DFT results

According to PBE, Ni3Te2 (space group P21/m) has a V/N of 17.7 A^3/atom. Experiment gives it a volume of 17.41 Å³/atom (diffraction). According to PET-OMAD-S (machine-learned potential), Ti2Mo2CN (space group I-4m2) has an elastic modulus C<sub>44</sub> of 88.62 GPa. According to RPBE, Ti3InO6 (space group R3) has an average DOS within approximately ±0.4 eV of the Fermi level of 0.544 states/eV per atom, a spin polarisation of the electronic states near the Fermi level of 75.52 % and a max. atomic spin moment m<sub>s</sub> of 0.954 μB. At the PET-OMat-S (machine-learned potential) level, a (10-10) slab of CdSn<sub>2</sub>Te<sub>3</sub> (space group P-3m1) (11.6 Å slab) shows an E<sub>surf</sub> of 0.22 J/m2. According to rev-vdW-DF2, the neutral Sc<sub>Ge</sub> defect in Sc<sub>2</sub>Ge<sub>2</sub>Te<sub>5</sub> (space group P-3m1) (36 atoms per supercell, pure elements as reference) (remark: doubtful) has an E<sub>f</sub> of -1.90 eV. At the PW91 level, the (001) surface of NaLuO2 (space group I41/amd) (5.0 Å film) (remark: doubtful: it includes the strain energy of another functional's geometry) shows an E<sub>surf</sub> of 0.80 J/m2. According to rev-vdW-DF2, a 2D slab of RuFeCl<sub>6</sub> (space group R3) (1L nanosheet) (remark: doubtful) has a net magnetic moment μ of 0.50 μB per atom. At the HSE06+D3(BJ) level, a (1 1 0) slab of 3C-SiC (slab thickness 6.2 Å, H-passivated) shows a calculated band gap E<sub>g</sub> of 3.44 eV. In experiments on bulk SiC (β, sphalerite, F-43m), the band gap is 2.3 eV (298 K). According to r²SCAN, TiAu<sub>4</sub> (space group C2/m) (remark: doubtful) has an average DOS within approximately ±0.4 eV of the Fermi level of 0.450 states/eV per atom. According to vdW-DF-C09, a (11-20) slab of InAlSbAs (space group P3m1) (6.6 Å slab) has an electron affinity (EA) of 4.28 eV. According to LDA, a sheet of GeSb2Se4 (space group R3m) (2 layers) (remark: doubtful) has a work function of 5.62 eV. According to SCAN, a 2D slab of PbSnS<sub>3</sub> (remark: doubtful) has an ionization potential (IP) of 6.75 eV. According to LAK, the neutral H<sub>i</sub> defect in TaMoSSe<sub>3</sub> (space group P3m1) (24 atoms per supercell, pure elements as reference) (remark: doubtful: it includes the strain energy of another functional's geometry) has an E<sub>f</sub> of -0.62 eV. At the PBEsol level, BaScAlB<sub>2</sub>O<sub>7</sub> (space group R3) shows a speed of sound (shear waves, polycrystal) of 2.698 km/s and an elastic Debye temperature θ<sub>D</sub> of 359.7 K. At the LAK level, the neutral V<sub>Ga</sub> defect in GaAl<sub>3</sub>O<sub>6</sub> (space group R3) (40-atom host supercell) shows a total magnetic moment per cell of 3 μB and a max. atomic spin moment m<sub>s</sub> of 0.579 μB. According to r²SCAN, the neutral V<sub>Ge</sub> defect (site 5 of 6) in SiGe (space group Cm) (36-atom supercell, Si-rich conditions) (remark: doubtful: it includes the strain energy of another functional's geometry) has an E<sub>f</sub> of 3.74 eV.